DFT results

GGA-PBE gives Li4PbSe2I2 (P4/mmm) a mean electron mass of 0.27 m_e.

GLLB-SC gives Ge3Si3N8 (Pm) (+1.5% biaxial strain in the (001) plane) a calculated band gap of 4.89 eV.

GGA-PBEsol predicts that TiTaRuCo5 (Pmm2) (+2% biaxial strain in the (100) plane, other dimensions held) has a calculated band gap of 0.00 eV.

GGA-PBEsol predicts that MoCo2B4 (Immm) has a lattice constant a of 3.007 Å, a lattice constant b of 3.034 Å, a lattice constant c of 12.37 Å, a density of 7.568 g/cm³, a mean distance to the nearest neighbour of 1.926 Å and a shortest distance from B to its first shell of neighbours of 1.783 Å. When it is measured, a = 3.013, b = 3.072, c = 12.524 Å (single crystal, 293 K, single-crystal X-ray diffraction, on the paper's own axes).

Stillinger-Weber (force field) gives HgZn4S3Se2 (Cm) (-1% biaxial strain in the (0001) plane) a volume of 21.7 Å³/atom.

GGA-PBEsol predicts that In2Ga2NSb3 (R3m) has an energy of formation of 0.09 eV/atom.

GGA-PBEsol predicts that Cd2SeTe (Cm) has a hole mass (harmonic mean over directions) of 0.125 m_e.

r²SCAN gives Hf2MoN3 (Immm) a density of states within about 0.2 eV of the Fermi level of 0.351 states/eV per atom.